{"compound": "tetragonal BaNa2O", "space_group": "I4/mmm", "method": "r2SCAN", "net moment [μB/atom]": 0.00}
{"compound": "LuB3O6", "space_group": "P63/mmc", "method": "HSE06, of the electrons alone, at long wavelengths", "birefringence": 0.074, "refractive index": 1.488}
{"compound": "wurtzite ClCu", "method": "r2SCAN", "static permittivity": 6.7, "expt.": "ClCu (F-43m): static permittivity = 7.9 (300 K)"}
{"compound": "tetragonal Mg2Ti6Zn", "space_group": "I4/mmm", "method": "r²SCAN+rVV10", "volume [Å³/atom]": 17.7}
{"compound": "Hf4Be2GeSiTe2", "space_group": "Imm2", "method": "r²SCAN+rVV10", "energy of formation [eV/atom]": -0.78}
{"compound": "rhombohedral KLuPt2", "space_group": "R-3m", "method": "HSE06", "calculated band gap [eV]": 0.00}
{"compound": "(1 1 1)-oriented antifluorite Li2Te surface", "method": "r2SCAN", "surface energy [J/m2]": 0.26}
{"compound": "tetragonal As4Ga2SnZn", "space_group": "I-42m", "method": "r²SCAN+rVV10", "density [g/cm³]": 5.46, "energy above competing phases [meV/atom]": 6, "cohesive energy [eV/atom]": 3.27}
{"compound": "orthorhombic NiO5Ti2", "space_group": "Cmcm", "method": "r2SCAN", "shear modulus [GPa]": 74, "Young's modulus [GPa]": 196}
{"compound": "orthorhombic Ba3FGaHN3", "space_group": "Pnma", "method": "r2SCAN", "density [g/cm³]": 5.30, "energy above competing phases [meV/atom]": 86, "cohesive energy [eV/atom]": 4.15}
{"compound": "trigonal CuRaRb2", "space_group": "P-3m1", "method": "r2SCAN", "density [g/cm³]": 3.09, "cohesive energy [eV/atom]": 1.67}
{"compound": "monoclinic FeMgO6SrY", "space_group": "Pc", "method": "r2SCAN", "largest atomic moment [μB]": 2.36, "magnetisation [T]": 0.00, "lead of parallel spins over the best other order [meV per magnetic atom]": -11}
{"compound": "monoclinic Pt2Se2SiSn", "space_group": "P21", "system": "temperature: 300", "method": "r²SCAN+rVV10", "lattice thermal conductivity in its best direction at 300 K by the Boltzmann equation in r2SCAN [W/(m K)]": 12.68, "mean lattice thermal conductivity with one isotope of each element at 300 K by the Boltzmann equation in r2SCAN [W/(m K)]": 11.24, "share of the heat-carrying phonons' scattering that is by four-phonon collisions at 300 K by the Boltzmann equation in r2SCAN [%]": 2.6, "free path beyond which half of the heat is carried at 300 K by the Boltzmann equation in r2SCAN [nm]": 140.5, "lattice thermal conductivity along a at 300 K by the Boltzmann equation in r2SCAN [W/(m K)]": 9.42, "lattice thermal conductivity along b at 300 K by the Boltzmann equation in r2SCAN [W/(m K)]": 12.68}
{"compound": "tetragonal Al2CaZn2", "space_group": "I4/mmm", "method": "r2SCAN", "calculated band gap [eV]": 0.00}
{"compound": "hexagonal O9Te3W", "space_group": "P63", "method": "DD-r²SCANH with spin-orbit coupling", "calculated band gap [eV]": 3.73}
{"compound": "rhombohedral BeO8Si2Zn3", "space_group": "R3", "method": "HSE06", "calculated least direct gap [eV]": 5.35}
{"compound": "(1 2 1)-oriented orthorhombic GaGeLaO5 surface", "space_group": "Pbam", "method": "r2SCAN", "surface energy [J/m2]": 1.07}
{"compound": "triclinic F20Pb7Sb2", "space_group": "P-1", "method": "r²SCAN+rVV10", "energy of formation [eV/atom]": -2.55}
{"compound": "cubic BeGePt", "space_group": "F-43m", "method": "r2SCAN", "energy of formation [eV/atom]": -0.35}
{"compound": "rhombohedral I8Rb6Sn", "space_group": "R-3", "method": "r²SCAN+rVV10", "calculated band gap [eV]": 3.37}
{"compound": "Ni3Be2Zn", "space_group": "P4/mmm", "method": "r2SCAN", "volume [Å³/atom]": 9.6}
{"compound": "orthorhombic AlSiY", "space_group": "Cmcm", "method": "r2SCAN", "bulk modulus [GPa]": 94}
{"compound": "orthorhombic Ge11S14", "space_group": "Amm2", "method": "r²SCAN+D4", "energy of formation [eV/atom]": -0.31}
{"compound": "chalcopyrite-type P2SiZn", "system": "temperature: 300, grain: 20", "method": "Boltzmann equation in r²SCAN", "mean lattice thermal conductivity at 300 K by the Boltzmann equation in r2SCAN [W/(m K)]": 27.64, "lattice thermal conductivity in its worst direction at 300 K by the Boltzmann equation in r2SCAN [W/(m K)]": 27.52, "ratio of the best direction's lattice thermal conductivity to the worst's at 300 K by the Boltzmann equation in r2SCAN": 1.01, "mean width of the phonons, as a share of their frequency, at 300 K by the Boltzmann equation in r2SCAN [%]": 0.62, "share of the lattice thermal conductivity that is tunnelling between modes at 300 K by the Boltzmann equation in r2SCAN [%]": 0.58, "mean lattice thermal conductivity in r2SCAN at 300 K in grains of 20 nm [W/(m K)]": 3.5}